Benchmark for Rb2B2Se7 (C2/c)

Volume: calculated: r2SCAN+rVV10 27.48 Å³/atom; r2SCAN 28.9 Å³/atom | experiment: 27.76 Å³/atom (diffraction)